Computed values

At the HSE06@PBE level, NaLiBi2F12 in R-3m shows a theoretical smallest direct gap of 4.694 eV. At the HSE06 level, open-framework Si (Si24) in Cmcm (-2.25% biaxial strain in the (001) plane) shows a theoretical smallest direct gap of 1.075 eV. In the lab, unstrained Si (Cmcm) shows a smallest direct gap of 1.39 eV (powder, optical absorption edge). At the HSE06@PBE level, orthorhombic MgZnTe2 in Pmc2_1 shows a theoretical smallest direct gap of 2.313 eV. According to PBE, tetragonal BaSrHf2O6 in P4/mmm (ε_[110] = +2.4%, uniaxial) has a theoretical smallest direct gap of 3.800 eV. According to HSE06@PBE, wurtzite SiGe in P63mc has a theoretical smallest direct gap of 1.065 eV. At the PBEsol level, orthorhombic Zn3SSe2 in Imm2 shows a theoretical smallest direct gap of 1.231 eV. According to r2SCAN, rocksalt KF (biaxial ε_∥ = +3.6%, (111) plane) has a theoretical smallest direct gap of 6.340 eV. In experiments on unstrained KF (Fm-3m), the band gap is 10.8 eV. At the PBE+D3(BJ) level, orthorhombic CdMgBr2I2 in Pmm2 shows a theoretical smallest direct gap of 2.407 eV. At the WC level, trigonal InAlN2 in P3m1 (ε_[0001] = -1%, uniaxial) shows a theoretical smallest direct gap of 0.941 eV. When Al0.5In0.5N (alloy, wurtzite, P63mc) is measured, the optical gap is 2.56 eV (film, sputtered on sapphire, degenerate n-type 10^20-10^21 cm-3, Burstein-Moss shifted). According to HSE06@PBE, Pb2AlNbO6 in P4/mmm (+3% uniaxial strain along [110]) has a theoretical smallest direct gap of 2.369 eV. At the HSE06@PBE level, orthorhombic InCl in Cmcm shows a theoretical smallest direct gap of 1.524 eV. At the PBE level, trigonal YSc2N3 in P-3m1 (remark: doubtful: the gap is so narrow that the bands may be crossed or inverted) shows a theoretical smallest direct gap of 0.755 eV.